[PET-OMat-S (machine-learned potential)] Cu₃PAs in Pmm2 (remark: without LO-TO splitting): top zone-centre optical mode = 343 cm⁻¹
[PET-OMAD-S (machine-learned potential)] zinc-blende aluminium phosphide in F4̄3m, +2.25% shear, axes [110] and [001] (remark: without LO-TO splitting): top zone-centre optical mode = 434 cm⁻¹; vs expt.: unstrained AlP (zincblende, F-43m): zone-centre TO phonon = 54.5 meV
[DFT-PBE] zinc-blende CdSe in F-43m (remark: without LO-TO splitting): top zone-centre optical mode = 156 cm⁻¹; vs expt.: zone-centre TO phonon = 169 cm⁻¹ (zincblende, 300 K)
[rigid-ion Morse (force field)] rutile-type zirconium dioxide (remark: without LO-TO splitting): top zone-centre optical mode = 929 cm⁻¹; vs expt.: ZrO2 (monoclinic, P21/c): highest zone-centre phonon = 753 cm⁻¹ (powder, Raman spectroscopy)